Simulation summary

When bulk Janus 2H-MoSSe (with +1.5% equibiaxial strain applied parallel to (0001)) is calculated with PBE+D3(BJ), the theoretical largest eigenvalue gap in the neighborhood of the Fermi level is 0.657 eV and the theoretical occupied-unoccupied gap is 0.657 eV. As measured, MoSSe (P3m1) has an optical gap of 1.68 eV (film, 1 layer, photoluminescence). When InAlO$_{3}$(010) surface [Cc, monoclinic] (t$_{film}$ = 6.1 Å) is calculated with GGA-PBE, the average nearest-neighbor distance is 1.797 Å, the film thickness (nucleus to nucleus) is 5.323 Å and the minimum atomic pair distance r$_{min}$ is 1.705 Å.